DFT results

InS, 2D sheet / DFT-PBE (remark: without LO-TO splitting) / top zone-centre optical mode 279 cm-1
YGaN2 (space group P3m1) / DFT-PBEsol / ρ_calc 6.541 g/cm³ / average nearest-neighbor distance 2.256 Å / a-axis lattice constant 3.262 Å / cell length c 15.42 Å / mean distance between the gallium site and the 6 closest atoms 2.215 Å
La2ScBiO6 (space group Fm-3m) / DFT-PBE / volume per atom 15.7 Å³/atom
PtHg4 (space group Im-3m) / DFT-PBE / volume per atom 26.0 Å³/atom; vs experiment: volume 23.67 Å³/atom (diffraction)
Co3NiSi8 (space group C2/m), -3.6% uniaxial strain along [001] / DFT-PBE / DOS within ~0.4 eV of EF 0.277 states/eV per atom / strain energy Es 10.59 meV atom⁻¹ / applied uniaxial stress (σ > 0 for tension) -7.373 GPa
InAlO3 (space group Pm-3m), at 3 GPa / DFT-r2SCAN / DOS within ~0.2 eV of EF 0.174 states/eV per atom
MoWS4 (space group P-6m2) / GW (G₀W₀@PBE) / calculated band gap Eg 1.30 eV; vs experiment: MoWS4 (alloy, P63/mmc): band gap 1.4 eV (photoluminescence at ambient conditions)
In4YSc3N8 (space group P3m1), -2% biaxial strain in the (11-20) plane / DFT-PBEsol / electron effective mass m* 0.20 m₀
GaSe, 2D sheet / DFT-PBEsol / average in-plane Young's modulus of the sheet 71.01 N/m
Li2MnF6 (space group P42/mnm), -2.4% biaxial strain in the (001) plane / PBE+U / largest single-site spin moment (m_max) 2.542 Bohr magnetons
WMoTe4 (space group Pmn21), -0.5% biaxial strain in the (001) plane / PBE+D3(BJ) / longest Mo–X distance (X = first-shell neighbor) 2.843 Å / out-of-plane strain normal to (001) 0.639 %
antifluorite K2PtCl6 (space group Fm-3m) / GW (G₀W₀@PBE) / calculated band gap Eg 4.01 eV